| crystal | symmetry | case | experiment | method | remark | result |
|---|---|---|---|---|---|---|
| In2BP3 | #44 | - | - | DFT-LDA | - | formation enthalpy -0.09 eV per atom |
| Ba2AgAu | P3m1 | - | - | SG4 | - | computed bandgap 0.00 eV |
| MgCd5S4Te2 | #156 | - | - | GGA-PBEsol | - | formation enthalpy -0.64 eV per atom |
| Ti2TaPb | P4/mmm | - | - | PET-OMAD-S (machine-learned potential) | without LO-TO splitting | maximum zone-center phonon frequency (no LO-TO splitting) 226 1/cm |
| CuAsS | Pmn21 | - | - | DFT-LDA | - | D(E) averaged from about 0.2 eV below to about 0.2 eV above EF 0.361 states/eV per atom |
| antiperovskite AuCa3N | - | - | volume 22.42 Å³/atom (diffraction) | r²SCAN | - | mean atomic volume 22.2 Å³ per atom |
| HfZn6O8 | #225 | - | - | GGA-PBEsol | - | mean atomic volume 10.7 Å³ per atom |
| TiVCo2Sb2 | P-4m2 | - | - | PET-OMat-S (machine-learned potential) | - | lowest zone-center optical phonon frequency (negative if imaginary) 92.08 1/cm |
| GaCsH2 | #63 | - | - | GGA-PBEsol | - | formation enthalpy -0.27 eV per atom |
| K3TaSeTe3 | R3m | - | - | DD-r2SCANH | - | computed direct gap Eg,dir 2.763 eV |
| ZnCd2BeTe4 | #160 | (0001) plane strained biaxially by +2% | - | MS0 | - | E(ε) − E(0) 6.224 meV atom⁻¹; mean in-plane stress σ∥ (positive = tensile) 1.647 GPa |
| Sc2MgC | #166 | - | - | MACE-MPA-0 (machine-learned potential) | - | lowest zone-center optical phonon frequency (negative if imaginary) 94.68 1/cm |